First-principles data

compound; symmetry; system; theory; remark; total magnetic moment per atom [μB/atom]; lab value
Ge2MoCrTe6; -; sheet, +1% in-plane uniaxial strain perpendicular to the shortest lattice vector; PW91; -; 0.6; -
hexagonal Fe2AsBr; P-6m2; -; r2SCAN meta-GGA; -; 1.4; -
rhombohedral CrNbCSi; R3m; -; vdW-DF2; -; 0.3; -
trigonal CoPd; P3m1; -; DFT (PBEsol); -; 1.1; CoPd (phase not stated): saturation moment per atom 1.16 μB
rhombohedral NaVSe2; R-3m; -; HSE06 hybrid DFT; -; 0.5; -
Rb3Mn2ZnF9; P63/mmc; -; PBE+U; -; 0.0; -
orthorhombic MnFe2Ni5; C222; (001) plane strained biaxially by +3%, remaining dimensions unchanged; DFT-LDA; -; 1.4; -
rhombohedral Bi2FeAlO6; R3; -; DFT-LDA; not the ground state; 0.5; -
tetragonal Mo4MnFeB4; P4/m; -; DFT (PBEsol); -; 0.4; -
melilite-type Ca2CoSi2O7; -; ferromagnetically ordered; r²SCAN0; -; 0.2; -
hexagonal GdCo3B2; P6/mmm; -; DFT (PBE); -; 1.2; saturation moment per atom 1.08 μB
Ru3Co4Ni; Amm2; on the lattice of Fe3Co4Ni; rSCAN; -; 0.9; -
VSnS4; P2/m; -3% biaxial strain in the (100) plane; DFT-LDA; -; 0.1; -
LaFe2BiO6; R32; -; DFT (PBEsol); -; 0.6; -
Ta6Mn16Si7; R-3m; -; DFT (PBE); -; 0.1; -
L10 FeNi; -; -3% uniaxial strain parallel to [110]; DFT (PBEsol); -; 1.6; unstrained Fe0.5Ni0.5 (alloy, Fm-3m): saturation moment per atom 1.69 μB (experimental value quoted from Swartzendruber et al.)
RuCoPtAl3; P4mm; -; DFT (PBEsol); -; 0.0; -
tetragonal YMnSi; P4/nmm; -; PW91; -; 0.6; -
CuZnPCl; -; sheet; DFT (PBE); -; 0.1; -
cubic Ni; Im-3m; -; r2SCAN meta-GGA; -; 0.6; Ni (bcc, Im-3m): saturation moment per atom 0.52 μB (film, grown on GaAs(100), thickness up to 3.5 nm)
cubic NiGeC; F-43m; same cell size and shape as NiSiC; r2SCAN meta-GGA; -; 0.0; -
hexagonal W3VS4Se4; P-6m2; -; r²SCAN+rVV10; -; 0.1; -
trigonal Cu2HgSiO4; P-3m1; -; r2SCAN meta-GGA; -; 0.1; -
trigonal InFeSeTe; P3m1; -; rev-vdW-DF2; -; 0.5; -